## ordered BiBr₁.₅I₁.₅ (Cm)
r2SCAN+rVV10 results
hole mass (harmonic mean over directions): 0.794 m_e

## TaWO₄ (Cmmm)
DFT-PBEsol results
remark: doubtful
density of states within about 0.2 eV of the Fermi level: 0.424 states/eV per atom

## MgIn2TiN4 (P-6m2)
PET-OMAD-S (machine-learned potential) results
bulk modulus: 153 GPa

## hcp Ru (P63/mmc), (0001) surface, 8.6 Å film
DFT-PBE results
work function: 5.0 eV
experimental value: work function 5.4 eV ((0001) face)

## alpha-Bi2O3 (P21/c), (010) surface, 16.2 Å film
PBE+D4 results
electron affinity: 2.9 eV

## CuO(101) (P4₂/mmc), 5.1 Å thick film
DFT-PBE results
density of states within about 0.2 eV of the Fermi level: 0.717 states/eV per atom

## Nb₃W (Fm3̄m)
PW91 results
density of states within about 0.2 eV of the Fermi level: 1.093 states/eV per atom
mean Fermi velocity: 5.722 10⁵ m/s

## Mn₂V₂O₇(010) (C2/m), 12.8 Å thick film
DFT-PBE results
magnetic moment: 0.9 μB per atom